Simulation summary

* Mo3S5Te, nanosheet: r2SCAN+rVV10 mean electron effective mass 0.70 m_e
* Ga4AlIn3Sb8 (space group R3m): MACE-MPA-0 (machine-learned potential) bulk modulus 46 GPa
* Mo4SSe7 (space group Pm), (001) biaxial strain, ε∥ = +3%, ε⊥ = 0: DFT (LDA) hole mass (harmonic mean over directions) 0.795 m_e
* TaSe2, sheet, -2% uniaxial strain in its plane, at right angles to a shortest lattice vector: WC work function 5.40 eV
* Ga6P5As (space group P3m1), +2.25% shear deformation between [0001] and [1-100]: PBE0@PBE computed smallest direct gap 2.497 eV
* L12 Ni3Pt (space group Pm-3m): DFT (LDA) volume 11.3 Å³/atom
* ZrSe2 (space group P21/c): HSE06@PBE computed smallest direct gap 1.444 eV; vs measured: ZrSe2 (P-3m1): smallest direct gap = 1.61 eV
* Ba3TaTi2O9 (space group Cmmm): SevenNet-l3i5 (machine-learned potential) lowest optical phonon at the zone centre (negative if imaginary) -29.50 cm⁻¹
* Sr3ZrHfTiO9 (space group Amm2), at 20 GPa: DFT (PBEsol) computed band gap 2.73 eV
* VN (space group Fm-3m), at 9 GPa: BLYP computed band gap 0.00 eV; vs measured: VN (NaCl type, Fm-3m) at ambient pressure: band gap = 0 eV (a metal, no gap)
* Ge3SiO8 (space group R-3), biaxially strained by +1.2% in the (0001) plane: SevenNet-l3i5 (machine-learned potential) volume 8.7 Å³/atom
* Al5P3Sb2 (space group R3m): PET-MAD-S 1.6+D3(BJ) (machine-learned potential) bulk modulus 68 GPa
* PtNiS2 (space group Pmmm), +1.5% biaxial strain in the (001) plane: DFT (PBE) (remark: doubtful) density of states within about 0.2 eV of the Fermi level 0.224 states/eV per atom, mean Fermi velocity 2.327 10⁵ m/s
* Al2AsSb (space group R3m): DFT (PBE) formation energy -0.29 eV/atom
* Cd4SeTe3 (space group Cm): Stillinger-Weber (force field) volume 32.3 Å³/atom
* In5PAsSb3 (space group R3m): PET-MAD-S 1.6 (machine-learned potential) shear modulus (Hill average) 21.84 GPa, Young's modulus (Hill average) 56.93 GPa, elastic constant C11 80.34 GPa, elastic constant C12 32.28 GPa, elastic constant C13 29.62 GPa, elastic constant C33 90.17 GPa
* SnPb2Si3Ge6 (space group P31m), biaxially strained by -0.8% in the (0001) plane: DFT (r2SCAN) volume 25.4 Å³/atom
* ZrSSe, nanosheet: DFT (PBEsol) (remark: doubtful) ionization energy 5.74 eV
* Sn3N4 (space group I-43d), at 20 GPa: DFT (r2SCAN) computed smallest direct gap 1.989 eV; vs measured: Sn3N4 (γ, spinel, Fd-3m) at ambient pressure: band gap = 1.55 eV
* CdHgSSe (space group P3m1), biaxially strained by -2% in the (0001) plane: Stillinger-Weber (force field) volume 25.7 Å³/atom
* CuBiO2 (space group P4mm): PBE+D4+U volume 14.0 Å³/atom
* PbCaTi2O6 (space group P4/mmm), in the unit cell of PbCaZr2O6: PBEsol+U computed band gap 1.85 eV
* TiNb3N2 (space group Imm2): LAK density of states within about 0.2 eV of the Fermi level 0.647 states/eV per atom
* Fe4CdB4Pb (space group Cmmm): DFT (r2SCAN) (remark: doubtful: it includes the strain energy of another functional's geometry) formation energy 0.13 eV/atom